DFT results

optB88-vdW run on PbGeP₂ [I4̄2d, no. 122] finished: volume = 25 A^3/atom
GGA-PBEsol run on CsTaH6 [R-3] finished: density = 2.466 g/cm³, mean nearest-neighbour distance = 1.990 Å, mean first-shell distance at the H site = 1.860 Å
HSE run on Cs₂NaCoC₆N₆ [Fm3̄m, no. 225] finished: ΔEf = -0.2 eV/atom
HSEsol run on Zr₅NbC₅ [C2/m, no. 12], +1.5% uniaxial deformation along [001], cell otherwise fixed finished: average DOS within approximately ±0.4 eV of the Fermi level = 0.256 states/eV per atom, energy relative to the unstrained structure = 4.018 meV atom⁻¹, tension-positive uniaxial stress = 6.350 GPa
PET-OMat-S (machine-learned potential) run on CoNi₆Sb [P4/mmm, no. 123], under biaxial strain of +1% in the (110) plane, other dimensions fixed finished: energy relative to the unstrained structure = 2.870 meV atom⁻¹, mean in-plane stress σ∥ (positive = tensile) = 3.763 GPa
HSE06+D3 run on ZrS2 [P63mc], -1% biaxial strain in the (0001) plane finished: volume = 23 A^3/atom
MACE-MPA-0 (machine-learned potential) run on Co₄AgNi [P6̄m2, no. 187] finished: B0 = 159 GPa
PET-OMat-S (machine-learned potential) run on Pt₃Rh₂CuAl₆ [Cmmm, no. 65] (remark: without LO-TO splitting) finished: maximum zone-center phonon frequency (no LO-TO splitting) = 364 1/cm
r²SCAN run on B11 TiAu [P4/nmm, no. 129], -2% equibiaxial strain in (001) finished: calculated band-gap energy = 0.0 eV
rev-vdW-DF2 run on MoReTe₄ [P6̄m2, no. 187] finished: ΔEf = 0.0 eV/atom
r2SCAN+D3(BJ) run on C₁₂H₁₀Cl₂ZnN₂O₄ [P1̄, no. 2], using the C₁₂H₁₀Cl₂HgN₂O₄ cell parameters (remark: doubtful) finished: conduction-band effective mass = 5.49 m_e
GGA-PBEsol run on CoPt2Pd5 [I4/mmm], no spin finished: average DOS within approximately ±0.4 eV of the Fermi level = 1.869 states/eV per atom
SCAN run on La₂RhPdB₂N₂ [P4̄m2, no. 115] finished: calculated band-gap energy = 0.0 eV
EAM (force field) run on Cu₃Mg [Pm3̄m, no. 221] finished: lowest optical-branch frequency at the BZ center (negative for an imaginary mode) = 98.61 1/cm
r2SCAN+D3(BJ) run on InGa2Se4 [Pm], on the lattice of InGa2S4 finished: average DOS within approximately ±0.4 eV of the Fermi level = 0.165 states/eV per atom
HSE run on La₂Si₂O₇ [Fd3̄m, no. 227] finished: calculated band-gap energy = 5.8 eV
r2SCAN+rVV10 run on high-temperature La₂WO₆, -0.75% equibiaxial strain in (001) finished: direction-averaged hole mass mh (harmonic mean) = 2.604 m_e
PET-OMAD-S (machine-learned potential) run on ordered CuSn₁.₅Ge₀.₅Te₃ [C2/m, no. 12] finished: lowest optical-branch frequency at the BZ center (negative for an imaginary mode) = 37.31 1/cm
HSE run on hexagonal WO3 [P6/mmm] finished: a-axis length = 7.370 Å, unit cell dimension c = 3.790 Å, density = 6.479 g/cm³, mean nearest-neighbour distance = 1.896 Å, shortest W nearest-neighbour distance = 1.895 Å, largest W–ligand distance in the first coordination shell = 1.898 Å [lab value: a = 7.298, c = 3.899 Å (diffraction); WO3 (P21/c): density = 7.27 g/cm³]
vdW-DF2 run on Ta2NbRe4 [C2/m] finished: ΔEf = -0.2 eV/atom
HSE run on FeGaO₄ [P2₁/c, no. 14] (remark: not the ground state; doubtful: the gap is so narrow that the bands may be crossed or inverted) finished: calculated band-gap energy = 0.1 eV
GGA-PBEsol run on Co2Ni3Si10 [Immm], -1.2% biaxial strain in the (001) plane finished: volume = 12 A^3/atom
HISS run on HfTe [P4/nmm], +3.6% biaxial strain in the (001) plane, other dimensions held (remark: doubtful) finished: mean Fermi speed = 2.765 10⁵ m/s
BEEF-vdW run on VPd3 [Pm-3m], +1.5% uniaxial strain along [001] finished: magnetic moment = 0.3 μ_B/atom
PET-OMat-S (machine-learned potential) run on RhCoAl₂ [P4/mmm, no. 123], P4/mmm ordering, 67% unlike pairs finished: volume = 13 A^3/atom
r²SCAN run on ZrCr₂AlC₂ [P6₃/mmc, no. 194], using the TiCr₂AlC₂ cell parameters finished: calculated band-gap energy = 0.0 eV
HSE run on Na2AuBi [Cmcm] (remark: doubtful) finished: calculated band-gap energy = 0.7 eV
r²SCAN run on ordered Mg₀.₂₅Zn₀.₇₅CN₂ [R3̄m, no. 166] finished: a-axis length = 6.485 Å, unit cell dimension c = 14.04 Å, density = 3.706 g/cm³, mean nearest-neighbour distance = 1.463 Å
LDA run on C₂Cl₃N [Cmc2₁, no. 36], 3 GPa finished: calculated smallest direct gap = 4.195 eV
r²SCAN run on MnFe₂Ge₃ [Cmmm, no. 65] finished: B0 = 115 GPa
rev-vdW-DF2 run on AuBr₃ [P2₁/c, no. 14] finished: density = 5.982 g/cm³, mean nearest-neighbour distance = 2.462 Å, a-axis length = 6.653 Å, b-axis lattice constant = 11.81 Å, unit cell dimension c = 6.730 Å, ∠(a, c) of the conventional cell = 113.5 °
GGA-PBEsol run on YLuZr₆Cu₄ [I4mm, no. 107] finished: B0 = 100 GPa